First-principles data

compound & symmetry & case & observed & method & average volume per atom [Å3/atom] \\
\hline
B4N3As & Pmm2 & +0.5% biaxial strain in the (100) plane & - & GFN1-xTB (tight binding) & 8 \\
Co1 Na3 O3 & I$\bar{4}$3m & -2.25% uniaxial strain along [001] & unstrained Co1 Na3 O3 (P-1): volume = 13.78 Å³/atom (diffraction) & SevenNet-l3i5 (machine-learned potential) & 16 \\
B2 TaRu & - & - & volume = 16.19 Å³/atom (diffraction) & LAK & 16 \\
zincblende molybdenum mononitride & - & - & MoN (P63mc): volume = 10.01 Å³/atom (diffraction) & r²SCAN & 12 \\
LiNaSb$_{2}$Se$_{4}$ & Pmm2, No. 25 & ε_[001] = +1%, uniaxial & - & GGA-PBE & 26 \\
ReNb$_{3}$S$_{4}$Se$_{4}$ & P3m1, No. 156 & under biaxial strain of -1% in the (0001) plane & - & r²SCAN+D3(BJ) & 20 \\
Ti$_{3}$PbSr$_{2}$O$_{9}$ & P4/mmm, No. 123 & under biaxial strain of +1% in the (001) plane & - & r²SCAN & 12 \\
yttrium oxytelluride (Y$_{2}$O$_{2}$Te) & I4/mmm, No. 139 & - & - & SevenNet-l3i5+D3(BJ) (machine-learned potential) & 19 \\